Simulation summary

DFT-r2SCAN run on V3Re2Os2Al (R-3m) finished: net magnetic moment μ = 0.0 μ_B/atom
r2SCAN+rVV10 run on Li5PrZnSb3 (R3m) finished: density = 4.95 g/cm^3, density of states at the Fermi energy = 0.186 per eV per atom
DFT-r2SCAN run on KInP2S7 (C2) finished: net magnetic moment μ = 0.0 μ_B/atom
DFT-r2SCAN run on LaIrO3 (Pnma) finished: volume per atom = 13 A^3/atom
DFT-PBEsol run on V3Co2N (P4_132) finished: net magnetic moment μ = 0.4 μ_B/atom
DFT-r2SCAN run on MgNi6Si6 (P6/mmm) finished: density = 5.84 g/cm^3, decomposition energy ΔEd (compound minus competing phases) = 65 meV/atom, atomization energy per atom = 4.83 eV/atom, density of states at the Fermi energy = 0.36 per eV per atom
DFT-HSE06 run on LiN3 (R-3m) finished: calculated energy gap = 5.0 eV
PBE0 run on ThGeO4 (I4_1/a) finished: volume per atom = 13 A^3/atom [lab value: ThGeO4 (I41/amd): volume 14.24 Å³/atom (diffraction)]